Simulation summary

Task: estimate the DFT-r2SCAN result for trigonal MnFeGe [P-3m1, No. 164].
Answer: magnetic moment 0.56 μB per atom

Task: estimate the r²SCAN+U result for spinel CoCr2O4 [Fd-3m, No. 227] (remark: without LO-TO splitting).
Answer: highest zone-center phonon 686 cm⁻¹
In the lab, it shows a highest zone-centre phonon of 688 cm⁻¹ (at 300 K, by Raman spectroscopy).

Q: What does r²SCAN+rVV10 give for TiO(CO3) [Pnma]?
A: The volume is 11.0 Å³ per atom.

Q: What does r²SCAN+rVV10 give for monoclinic GeTaSe4 [P2/c, No. 13]?
A: The density is 6.09 g/cm³, the energy above competing phases is 31 meV/atom, the cohesive energy is 4.46 eV/atom and the states at Fermi level is 0.15 per eV per atom.

Q: What does DFT-r2SCAN give for orthorhombic ScAl3O6 [Pca2_1, No. 29]?
A: The formation energy is -3.40 eV per atom.

Q: What does r²SCAN+rVV10 give for orthorhombic SiP [Cmc21]?
A: The volume is 20.8 Å³ per atom.
Experiment gives SiP (Cmc21) a volume of 20.64 Å³/atom (293 K, diffraction).

Task: estimate the r²SCAN+rVV10 result for monoclinic Ag2Sn2Te3 [P2_1/c, No. 14].
Answer: bulk modulus 35 GPa

Task: estimate the DFT-r2SCAN result for tetragonal Mn2FeCo [P4mm, No. 99].
Answer: calculated band gap 0.00 eV

Task: estimate the r²SCAN+rVV10 result for triclinic BiSbSe4 [P1, No. 1].
Answer: volume 28.5 Å³ per atom

Task: estimate the DFT-r2SCAN result for rhombohedral CrTiN2 [R-3m, No. 166].
Answer: shear modulus 193 GPa and Young's modulus 472 GPa

Q: What does DFT-r2SCAN give for monoclinic Sc4Ni2In3Si [Pm, No. 6]?
A: The volume is 18.9 Å³ per atom.

Task: estimate the r²SCAN+rVV10 result for triclinic LaCu3O2(CO3) [P-1, No. 2].
Answer: formation energy -1.67 eV per atom

Task: estimate the DFT-r2SCAN result for monoclinic CaCdVO3Te [P2_1/m, No. 11].
Answer: formation energy -2.17 eV per atom

Task: estimate the DFT-r2SCAN result for monoclinic Rh4SbTe3 [Pm, No. 6].
Answer: volume 20.6 Å³ per atom

Q: What does revTPSS give for rutile FeO2?
A: The volume is 8.8 Å³ per atom.
As measured, FeO2 (P1) has a volume of 14.21 Å³/atom (diffraction).

Q: What does DFT-r2SCAN give for L10 CoNi [P4/mmm]?
A: The magnetisation μ0M in r2SCAN is 1.42 T.

Q: What does DFT-r2SCAN give for hexagonal Sr2YSnN3 [P6_3mc, No. 186]?
A: The density is 5.47 g/cm³, the energy above competing phases is 142 meV/atom and the cohesive energy is 4.55 eV/atom.

Q: What does DFT-r2SCAN give for Zr2TiN [Immm]?
A: The magnetic moment is 0.00 μB per atom.

Q: What does r²SCAN+rVV10 give for trigonal Au3SeF [P3m1, No. 156]?
A: The magnetic moment is 0.00 μB per atom.

Q: What does diffusion Monte Carlo on cohesion (with LDA's fixed nodes) give for Rb2KZrSeClF4 [Imm2]?
A: The cohesive energy by diffusion Monte Carlo is 4.54 eV per atom.

Task: estimate the DFT-r2SCAN result for cubic FePd6Pt [Fm-3m, No. 225].
Answer: magnetic moment 0.74 μB per atom

Task: estimate the DFT-r2SCAN result for hexagonal TiCrC2 [P6_3/mmc, No. 194] (without spin polarization).
Answer: shear modulus 200 GPa and Young's modulus 493 GPa

Q: What does r²SCAN+rVV10 give for tetragonal ZnBe4Te5 [I-4, No. 82]?
A: The density is 5.24 g/cm³, the energy above competing phases is 6 meV/atom and the cohesive energy is 3.44 eV/atom.

Task: estimate the DFT-r2SCAN result for rhombohedral NiAl2GeO6 [R3, No. 146] (remark: the magnetic order is undecided).
Answer: magnetic moment 0.20 μB per atom

Task: estimate the DFT-r2SCAN result for the orthorhombic Cr5Si3(210) surface [F222, No. 22].
Answer: surface energy 1.87 J/m²

Task: estimate the DFT-PBEsol result for the (10-12) surface of NbFe2AlC2 [P63/mmc] (no spin).
Answer: work function 4.27 eV

Q: What does DFT-r2SCAN give for monoclinic SrZn2AsP [P2/m, No. 10]?
A: The density is 5.03 g/cm³, the energy above competing phases is 4 meV/atom and the cohesive energy is 3.02 eV/atom.

Task: estimate the r²SCAN+rVV10 result for monoclinic Ga3SbAs2 [C2, No. 5].
Answer: density 5.47 g/cm³, energy above competing phases 18 meV/atom and cohesive energy 3.35 eV/atom

Q: What does G0W0 with spin-orbit coupling give for orthorhombic Bi2O3 [Pmn2_1, No. 31]?
A: The calculated band gap is 3.86 eV.
Measurements on Bi2O3 (phase not stated) find a band gap of 2.8 eV (n-type).

Q: What does DFT-r2SCAN give for orthorhombic ordered NiSb0.25As0.75 [Cmcm, No. 63]?
A: The density is 8.11 g/cm³, the energy above competing phases is 24 meV/atom, the cohesive energy is 3.99 eV/atom and the states at Fermi level is 0.46 per eV per atom.

Q: What does DFT-r2SCAN give for hexagonal TiMn2SiC2 [P6_3/mmc, No. 194]?
A: The density is 5.55 g/cm³, the energy above competing phases is 117 meV/atom, the cohesive energy is 5.56 eV/atom and the states at Fermi level is 0.33 per eV per atom.

Q: What does r²SCAN+rVV10 give for orthorhombic Ni3CuCd4Zn4 [Amm2, No. 38]?
A: The magnetic moment is 0.00 μB per atom.